Calculations on FeZnAsCl [No. 8] with LDA (remark: doubtful) yield a density of electronic states g(E) within roughly 0.4 eV on either side of the Fermi level of 0.929 states/eV per atom.
Calculations on Sn2Mo2SSe7 [P3m1] (-0.8% biaxial strain in the (11-20) plane) with rev-vdW-DF2 yield a density of electronic states g(E) within roughly 0.4 eV on either side of the Fermi level of 0.390 states/eV per atom, an elastic strain energy of 0.900 meV/atom and a half-trace of the in-plane stress tensor (compression negative) of -0.670 GPa.
Calculations on TiNbCo$_{4}$ [No. 51] with r2SCAN (remark: doubtful) yield a density of electronic states g(E) within roughly 0.4 eV on either side of the Fermi level of 1.092 states/eV per atom, a spin polarisation of the electronic states near the Fermi level of -9.34 % and a largest atomic spin magnetic moment of 1.561 μ_B.
With PBE, we obtain for Ni$_{8}$Ge$_{5}$Si$_{3}$ [No. 6] (under +1.5% shear between [100] and [010]) a density of electronic states g(E) within roughly 0.4 eV on either side of the Fermi level of 0.313 states/eV per atom, an elastic strain energy of 1.035 meV/atom and a shearing stress of 1.656 GPa.
Calculations on Ga2AlB3N6 [P3m1] with LDA yield a density of electronic states g(E) within roughly 0.4 eV on either side of the Fermi level of 0.294 states/eV per atom.
With PBE, we obtain for C14 HfAl$_{2}$ [No. 194] (biaxially strained by +1.6% in the (0001) plane) a density of electronic states g(E) within roughly 0.4 eV on either side of the Fermi level of 0.390 states/eV per atom, an elastic strain energy of 6.992 meV/atom and a half-trace of the in-plane stress tensor (compression negative) of 3.971 GPa.
Calculations on NbWSe4 [P-3m1] with optB88-vdW yield a density of electronic states g(E) within roughly 0.4 eV on either side of the Fermi level of 0.403 states/eV per atom.
With PBE+D3(BJ), we obtain for Li [No. 225] a density of electronic states g(E) within roughly 0.4 eV on either side of the Fermi level of 0.452 states/eV per atom, an arithmetic mean of the Voigt and Reuss shear moduli of 6.12 GPa, a polycrystalline Young's modulus (Hill) of 16.23 GPa, an energy relative to bcc of -4.47 meV/atom and a Voigt-Reuss-Hill Poisson ratio ν$_{VRH}$ of 0.327. Experiment gives Li (bcc, Im-3m) a shear modulus of 4.3 GPa. Experiment gives Li (phase not stated) a Young's modulus of 11.5 GPa (83 K, low reliability) and a Poisson's ratio of 0.359 (83 K).
Calculations on ZrPd6Ge3Si3 [P-6m2] with PBEsol yield a density of electronic states g(E) within roughly 0.4 eV on either side of the Fermi level of 0.491 states/eV per atom.
Calculations on MgSnO$_{2}$ [No. 156] (at the lattice parameters of MgZnO$_{2}$) with LDA yield a density of electronic states g(E) within roughly 0.4 eV on either side of the Fermi level of 0.161 states/eV per atom.
With PBE, we obtain for ZrSi$_{7}$C$_{4}$Ge$_{4}$ [No. 156] a density of electronic states g(E) within roughly 0.4 eV on either side of the Fermi level of 0.342 states/eV per atom.
With AM05, we obtain for Ti$_{2}$TaCu$_{6}$Pt$_{3}$ [No. 25] a density of electronic states g(E) within roughly 0.4 eV on either side of the Fermi level of 1.053 states/eV per atom.
Calculations on hexagonal Mg$_{2}$Ni (biaxially strained by +2.4% in the (10-10) plane) with r2SCAN yield a density of electronic states g(E) within roughly 0.4 eV on either side of the Fermi level of 0.511 states/eV per atom.
Calculations on SrAsNO2 [P4/mmm] with PBE yield a density of electronic states g(E) within roughly 0.4 eV on either side of the Fermi level of 0.264 states/eV per atom.
Calculations on HfTa$_{2}$NbN$_{4}$ [No. 187] (P-6m2-ordered, unlike-pair fraction 40%) with LDA yield a density of electronic states g(E) within roughly 0.4 eV on either side of the Fermi level of 0.228 states/eV per atom.
Calculations on InVTe4 [P21/m] (spins ferromagnetic) with PBE+D3(BJ) yield a density of electronic states g(E) within roughly 0.4 eV on either side of the Fermi level of 0.600 states/eV per atom, a spin polarisation of the electronic states near the Fermi level of 27.29 % and a largest atomic spin magnetic moment of 1.466 μ_B.
Calculations on GaAlBAs$_{3}$ [No. 186] with optB88-vdW yield a density of electronic states g(E) within roughly 0.4 eV on either side of the Fermi level of 0.375 states/eV per atom.
Calculations on spinel GeFe$_{2}$O$_{4}$ (FM) with r2SCAN yield a density of electronic states g(E) within roughly 0.4 eV on either side of the Fermi level of 0.381 states/eV per atom, a spin polarisation of the electronic states near the Fermi level of -98.50 % and a largest atomic spin magnetic moment of 3.632 μ_B. As measured, GeFe2O4 (Fd-3m) has an ordered moment of 3 μB (for Fe, give or take 0.1, in a non-coplanar order with six propagation vectors, by neutron diffraction, on a single crystal).
With LDA, we obtain for Ru4PdNi3Si4 [Pm] a density of electronic states g(E) within roughly 0.4 eV on either side of the Fermi level of 0.736 states/eV per atom.
Calculations on hexagonal FeGe [P6/mmm] (spins ferromagnetic) with PBEsol yield a density of electronic states g(E) within roughly 0.4 eV on either side of the Fermi level of 0.843 states/eV per atom, a spin polarisation of the electronic states near the Fermi level of -48.60 % and a largest atomic spin magnetic moment of 1.420 μ_B. As measured, FeGe (hexagonal, P6/mmm) has an ordered moment of 1.67 μB (for Fe, 4.2 K).
With PBE, we obtain for Co$_{3}$Ni$_{2}$Si$_{10}$ [No. 71] a density of electronic states g(E) within roughly 0.4 eV on either side of the Fermi level of 0.219 states/eV per atom.
Calculations on Mn$_{5}$CdS [No. 123] with LDA yield a density of electronic states g(E) within roughly 0.4 eV on either side of the Fermi level of 0.802 states/eV per atom and a largest atomic spin magnetic moment of 3.529 μ_B.
With rev-vdW-DF2, we obtain for Nb$_{4}$AlTe$_{8}$ [No. 216] (biaxially strained by -3% in the (111) plane) a density of electronic states g(E) within roughly 0.4 eV on either side of the Fermi level of 0.478 states/eV per atom.
With PBE, we obtain for cementite (Fe$_{3}$C) (uniaxially strained by -2% along [001]) a density of electronic states g(E) within roughly 0.4 eV on either side of the Fermi level of 0.860 states/eV per atom, a spin polarisation of the electronic states near the Fermi level of -17.55 %, a largest atomic spin magnetic moment of 2.003 μ_B, an elastic strain energy of 2.787 meV/atom and a uniaxial normal stress (compression negative) of -4.104 GPa.